DFT-PBEsol predicts that Pd2GeSi (P21) has a lattice parameter a of 4.952 angstrom, a cell length b of 4.706 angstrom, a lattice parameter c of 5.153 angstrom, a calculated density of 8.726 g/cm³, a nearest-neighbor distance averaged over all atoms of 2.480 angstrom and a β angle of the conventional unit cell of 96.39 deg.
DFT-PBE gives Th2S3-type titanium sesquioxide (remark: doubtful: the gap is so narrow that the bands may be crossed or inverted) a calculated energy gap of 0.12 eV. Experiment gives Ti2O3 (corundum, R-3c) a band gap of 0.1 eV (approximate, low-temperature insulating phase).
DFT-PBE gives InAlO3 (R32) a volume per atom of 10.9 Å^3/atom.
DFT-PBEsol gives GeSi7 (C2/m) (+0.75% biaxial strain in the (010) plane) a calculated minimum direct energy gap of 0.483 eV.
PBE+D3(BJ) predicts that 2H-tin(IV) sulfide (P-3m1) (-3.6% uniaxial strain along [1-100], other dimensions held) (remark: without LO-TO splitting) has an ω_max(Γ) of 347 cm-1. Experiment gives unstrained SnS2 (P-3m1) a highest zone-centre phonon of 339 cm⁻¹ (single crystal, room-temperature far-infrared reflectivity).
PET-OMat-S (machine-learned potential) predicts that magnesium dichloride (P63/mmc) has a bulk modulus B of 35 GPa.
DFT-PBEsol gives BaAlGe (P-6m2) (+2.25% biaxial strain in the (0001) plane, other dimensions held) a lowest zone-center optical phonon frequency (negative if imaginary) of 52.39 cm-1.
r2SCAN+rVV10 gives GeBi2Sb2I2 (R-3m) a volume per atom of 33.3 Å^3/atom.
DFT-r2SCAN predicts that C54 TiGe2 (Fddd) has a ΔE relative to Immm of -170.8 meV atom⁻¹.
DFT-PBEsol predicts that ScYAl2N4 (P-42m) (remark: without LO-TO splitting) has an ω_max(Γ) of 648 cm-1.
DFT-PBEsol predicts that 2H-silicon carbide (started as wurtzite) has an enthalpy of formation of -0.27 eV per atom. Experimentally, SiC (phase not stated) has a formation enthalpy of -15 kcal/mol (298 K).
DFT-PBE gives SrCdPCl (Pmm2) a VRH shear modulus G of 10.40 GPa, an E_VRH of 28.19 GPa, a Hill-averaged Poisson ratio of 0.356, a polycrystalline longitudinal elastic wave velocity vl of 3.381 km/s, an isotropic aggregate VS of 1.601 km/s and a θD from the mean sound velocity of 178.2 K.
DFT-PBE predicts that GaAlO3 (Cm) (+2% biaxial strain in the (100) plane, other dimensions held) has an average in-plane stress (tensile positive) of 7.390 GPa.
r2SCAN+rVV10 predicts that Pd6MoSi6 (P6/mmm) has an enthalpy of formation of -0.23 eV per atom.
DFT-r2SCAN gives Bi2FeAlO6 (R3) (+1% biaxial strain in the (0001) plane) (remark: not the ground state) a lattice parameter a of 5.538 angstrom, a lattice parameter c of 13.57 angstrom, a calculated density of 8.248 g/cm³, a nearest-neighbor distance averaged over all atoms of 1.994 angstrom, a shortest Al–neighbor distance in the first coordination shell of 1.886 angstrom and a longest Al bond length in the first coordination shell of 1.991 angstrom.
DFT-PBEsol gives iron carbide (Pnma) (-0.75% biaxial strain in the (100) plane) (remark: doubtful) an ε⊥ (normal to the (100) plane) of 0.551 %.
PET-MAD-S 1.6 (machine-learned potential) gives Sn6Si5C (P3m1) (remark: without LO-TO splitting) an ω_max(Γ) of 580 cm-1.
PET-MAD-S 1.6+D3(BJ) (machine-learned potential) gives trigonal tellurium (P3121) (-2% biaxial strain in the (0001) plane) a volume per atom of 34.2 Å^3/atom. As measured, unstrained Te (P3221) has a volume of 33.77 Å³/atom (diffraction).
LAK gives SiGe (R-3m) a volume per atom of 22.1 Å^3/atom.
DFT-PBE gives ScInN2 (R-3m) (-1.2% uniaxial strain along [1-100]) (remark: without LO-TO splitting) an ω_max(Γ) of 569 cm-1.
DFT-PBEsol gives CuPt-ordered InGaSb2 (at 2 GPa) a lattice parameter a of 4.406 angstrom, a lattice parameter c of 21.66 angstrom, a calculated density of 5.855 g/cm³, a nearest-neighbor distance averaged over all atoms of 2.659 angstrom, a shortest Ga–neighbor distance in the first coordination shell of 2.613 angstrom and a longest Ga bond length in the first coordination shell of 2.667 angstrom.
DFT-PBEsol gives MoSi2-type Au2Al (at 8 GPa) (remark: without LO-TO splitting) an ω_max(Γ) of 230 cm-1.
DFT-PBE predicts that SrBaRhO4 (I4mm) (+2.4% biaxial strain in the (001) plane, other dimensions held) (remark: doubtful) has a net spin moment of 0.14 μB per atom.
DFT-PBEsol gives an atomically thin sheet of MgSn5O6 a calculated minimum direct energy gap of 2.792 eV.
DFT-PBEsol predicts that Hf3Nb3Al6C10 (P-3m1) has a calculated density of 7.237 g/cm³, a nearest-neighbor distance averaged over all atoms of 2.103 angstrom, a lattice parameter a of 3.285 angstrom, a lattice parameter c of 26.92 angstrom and a first-shell ⟨d⟩ at the Nb site of 2.248 angstrom.
DFT-r2SCAN gives anatase-type stannic oxide (-1.5% biaxial strain in the (100) plane) a calculated energy gap of 2.45 eV. As measured, unstrained SnO2 (phase not stated) has a band gap of 3.6 eV (bulk, approximate).
HSE06@PBE predicts that SnSi3O8 (Cmmm) (+1.12% shear strain between [010] and [001]) has a calculated minimum direct energy gap of 5.500 eV.
revTPSS gives VTaO4 (I41md) a net spin moment of 0.33 μB per atom.
DFT (LDA) gives cubic zirconium dioxide (Fm-3m) a VRH shear modulus G of 117.0 GPa, an E_VRH of 306.6 GPa, a c11 of 573.6 GPa, a c12 of 118.3 GPa and a c44 of 72.30 GPa. Measurements on it find a Young's modulus of 210 GPa (cubic), a C11 of 410 GPa (cubic, single crystal, Y2O3-stabilised, 4-20 wt% Y2O3), a C12 of 110 GPa (cubic, single crystal, Y2O3-stabilised, 4-20 wt% Y2O3) and a C44 of 60 GPa (cubic, single crystal). Measurements on ZrO2 (baddeleyite, P21/c) find a shear modulus of 97 GPa.
PBE+U predicts that BiCrMn6O12 (Cm) has a lattice parameter a of 10.63 angstrom, a cell length b of 7.700 angstrom, a lattice parameter c of 7.448 angstrom and a β angle of the conventional unit cell of 134.0 deg.
DFT-PBEsol gives Al2GaP3 (Cc) a lattice parameter a of 6.688 angstrom, a cell length b of 11.58 angstrom, a lattice parameter c of 6.688 angstrom, a calculated density of 2.946 g/cm³, a nearest-neighbor distance averaged over all atoms of 2.362 angstrom and a β angle of the conventional unit cell of 109.5 deg.
DFT-PBEsol predicts that Li2VSe2 (Fmm2) (+2% biaxial strain in the (001) plane, other dimensions held) (remark: doubtful) has an energy relative to the unstrained structure of 4.176 meV atom⁻¹.